At the BEEF-vdW level, BaSrMnZn2As2O2 (I4mm) (+0.5% biaxial strain in the (001) plane) (remark: doubtful: the average over energy may be far from the value at the Fermi level itself, and can even change the other way) shows a density of states within about 0.2 eV of the Fermi energy of 0.183 states/eV per atom and a degree of spin polarisation around EF of -49.99 %.
At the r²SCAN+D3(BJ) level, C8H8Cl4 (P21/c) shows a computed E_gap of 4.03 eV.
At the PET-OMat-S+D3(BJ) (machine-learned potential) level, AgGaTeS (I212121) shows a mean atomic volume of 25.3 A^3/atom.
According to GGA-PBEsol, Mn4NiIr3 (I4/mmm) has a ρ of 13.53 g/cc, an average nearest-neighbour interatomic distance of 2.562 Å, a unit cell dimension a of 4.205 Å, a unit-cell parameter c of 11.87 Å and an average Ni-site bond length (8 nearest neighbors) of 2.555 Å.
At the r²SCAN+D3(BJ) level, krypton (Im-3m) shows an E − E_fcc of 6.13 meV atom⁻¹.
At the PET-OMAD-S (machine-learned potential) level, Ge6Si5C3 (Cm) shows a Debye temperature ΘD from the average sound velocity of 490.9 K.
According to GGA-PBEsol, NpAl3 (Pm-3m) (under uniaxial strain of +1.5% in the [110] direction) (remark: not the ground state) has a density of states within about 0.2 eV of the Fermi energy of 1.900 states/eV per atom, an average electron speed at the Fermi level of 1.236 10⁵ m/s, a degree of spin polarisation around EF of 72.61 %, a largest local magnetic moment (spin contribution) of 3.322 Bohr magnetons, an E_strain of 2.028 meV atom⁻¹ and a uniaxial stress (tension positive) of 2.152 GPa. Experiment gives NpAl3 (Pm-3m) an ordered moment of 1.3 μB (for Np, roughly, at a low temperature, by neutron diffraction and Mössbauer spectroscopy, on a polycrystal).
At the r2SCAN meta-GGA level, NaCuI6 (P-1) shows a direction-averaged hole mass mh (harmonic mean) of 1.223 m_e, a Hill-averaged shear modulus GH of 3.87 GPa, a Hill-averaged Young's modulus of 9.80 GPa, a Poisson's ratio (Hill) of 0.266 and a polycrystalline longitudinal sound velocity of 1.719 km/s.
According to rVV10, TiSHBr (R3m) has a direction-averaged hole mass mh (harmonic mean) of 1.718 m_e, a Hill-averaged shear modulus GH of 25.12 GPa, a Hill-averaged Young's modulus of 64.31 GPa, a C11 of 160.8 GPa and a C12 of 50.90 GPa.
According to r2SCAN meta-GGA, NaLiGe2Cl6 (R3) has a C33 of 13.45 GPa, a C44 of 5.51 GPa, a Poisson's ratio (Hill) of 0.275, a polycrystalline longitudinal sound velocity of 2.555 km/s, a polycrystalline transverse sound velocity of 1.424 km/s and a Debye temperature ΘD from the average sound velocity of 156.7 K.
According to HSE06 hybrid DFT, CaInSn (P63/mmc) (P = 1 GPa) has a density of states within about 0.2 eV of the Fermi energy of 0.260 states/eV per atom.
At the HSE06 hybrid DFT level, CdHg2ZnTe4 (I-4) (+0.8% (001) biaxial strain) shows a mean atomic volume of 33.8 A^3/atom.
According to r2SCAN meta-GGA, La4O3 (I4/mmm) (ε_biax = +1% in the (001) plane, all other strains zero) has a computed E_gap of 0.00 eV.
According to r2SCAN meta-GGA, RuAl2 (Cmcm) has a formation energy from the elements of -0.69 eV atom⁻¹.
According to r²SCAN+rVV10, SnGeTe3 (P-31m) (-3% biaxial strain in the (0001) plane) has a unit cell dimension a of 6.950 Å, a unit-cell parameter c of 7.385 Å, a ρ of 6.173 g/cc, an average nearest-neighbour interatomic distance of 2.637 Å, a minimum distance from Sn to its nearest neighbors of 3.051 Å and a longest center-to-vertex distance in the Sn coordination polyhedron of 3.051 Å.
At the r2SCAN meta-GGA level, Pt5Zn3 (R-3m) shows a formation energy from the elements of -0.43 eV atom⁻¹.